Simulation summary

CsAgI2 (cesium silver iodide) (P4/nmm) by PBEsol -> elastic modulus C44 2.34 GPa
Sc3SnO (scandium tin oxide) (Pm-3m) by LDA -> enthalpy of formation -1.79 eV per atom
ordered In0.5Ga0.5Te (I4/mcm), -0.5% uniaxial strain along [100] by BEEF-vdW -> mean atomic volume 32.7 Å³/atom
MoH (P63/mmc) by r²SCAN -> lattice parameter a 2.910 Å, cell parameter along the c axis 4.749 Å, mass density 9.244 g/cc, avg. NN distance r_NN 2.057 Å, average nearest-neighbor distance around Mo (CN = 6) 2.057 Å
Ta3Mg intermetallic (P4/mmm) by PBEsol -> N(E) within ~0.2 eV of E_F 0.754 states/eV per atom, Fermi-surface average of v_F 3.997 10⁵ m/s, shear modulus (VRH average) 66.93 GPa, modulus of elasticity (Hill average) 170.7 GPa, elastic modulus C11 229.5 GPa, elastic modulus C12 113.8 GPa
Li2InAlSe3S (P1) by r²SCAN -> static dielectric constant κ 7.6
Sr3ZnN (Pm-3m) by r²SCAN -> N(E) within ~0.2 eV of E_F 0.660 states/eV per atom, unscreened plasma energy averaged over polarisation directions 3.027 eV, direction-averaged ρλ 23.64 10⁻¹⁶ Ω m²
Na5HBr3F (Cm) by PBEsol+D3(BJ) -> m_e* 0.76 m0
Li2MgCdBiSb (Pmm2) by PBEsol -> m_e* 0.03 m0
BaSrCoPdN (Imma) by PBEsol -> N(E) within ~0.4 eV of E_F 0.473 states/eV per atom, shear modulus (VRH average) 33.60 GPa, modulus of elasticity (Hill average) 87.35 GPa, maximum zone-centre vibrational frequency of the computational cell 865.0 cm^-1, polycrystalline Poisson's ratio ν (Hill average) 0.300, longitudinal wave velocity of the polycrystalline aggregate 4.264 km/s
Hg2Te2Se3S (Cm) by rVV10 -> enthalpy of formation -0.08 eV per atom
pyrite-type SiO2, at 3 GPa by HSE06 (remark: without LO-TO splitting) -> ω_max(Γ) 851 cm^-1; vs expt.: SiO2 (rutile (stishovite), P42/mnm) at ambient pressure: highest zone-centre phonon 967 cm⁻¹ (Raman scattering)
HgCd2S3 (I-4m2) by r²SCAN -> elastic modulus C33 70.95 GPa, elastic modulus C44 24.39 GPa, polycrystalline Poisson's ratio ν (Hill average) 0.376, longitudinal wave velocity of the polycrystalline aggregate 3.813 km/s, transverse elastic wave velocity in the polycrystal 1.697 km/s, θ_D from elastic constants 193.2 K
CoPt2Fe2 intermetallic (I4mm) by PBEsol -> N(E) within ~0.2 eV of E_F 0.798 states/eV per atom, electron spin polarization in an energy window around E_F -47.12 %, shear modulus (VRH average) 92.45 GPa, modulus of elasticity (Hill average) 244.8 GPa, elastic modulus C11 381.2 GPa, elastic modulus C12 107.2 GPa
V3WSi2 (vanadium tungsten silicide) (Fmm2), on the lattice of Ta3WSi2 by TM -> N(E) within ~0.2 eV of E_F 1.097 states/eV per atom
YScIn2N4 (yttrium scandium indium nitride) (I4/mmm) by PET-OMat-S+D3(BJ) (machine-learned potential) (remark: without LO-TO splitting) -> ω_max(Γ) 500 cm^-1
HfSi (P63/mmc) by r²SCAN+SOC (remark: doubtful) -> Fermi-surface average of v_F 5.005 10⁵ m/s
w-AlN, +1% uniaxial strain along [0001] by MEAM (force field) -> mean atomic volume 10.5 Å³/atom; vs expt.: unstrained AlN (P63mc): volume 10.43 Å³/atom (diffraction)
Cr3N2 (R-3m) by PBEsol+DMFT -> highest long-lived on-site d-electron moment in the paramagnetic (PM) phase 2.476 μ_B, max. instantaneous d moment 2.833 μ_B
BaPt2Ga2 intermetallic (I4/mmm) by LDA (remark: doubtful: it includes the strain energy of another functional's geometry) -> enthalpy of formation -0.75 eV per atom
Cd6TeS5 (Cm) by HSE06+D3(BJ) -> calculated smallest valence-to-conduction band gap at the same k-point 1.518 eV, directionally averaged hole effective mass (harmonic mean) 0.435 m0, shear modulus (VRH average) 11.75 GPa, modulus of elasticity (Hill average) 31.52 GPa, polycrystalline Poisson's ratio ν (Hill average) 0.341
ε1-Cu3Ge (Pmmn), +0.75% biaxial strain in the (001) plane by LDA -> N(E) within ~0.2 eV of E_F 0.269 states/eV per atom
VIr3 intermetallic (Pm-3m), at 3 GPa by MS2 -> mean atomic volume 13.5 Å³/atom; vs expt.: VIr3 (Pm-3m) at ambient pressure: volume 13.85 Å³/atom (diffraction)
AuSn intermetallic (I4/mmm) by r²SCAN -> calculated band gap 0.00 eV; vs expt.: AuSn (B8_1, P63/mmc): band gap 0 eV (a metal, no gap)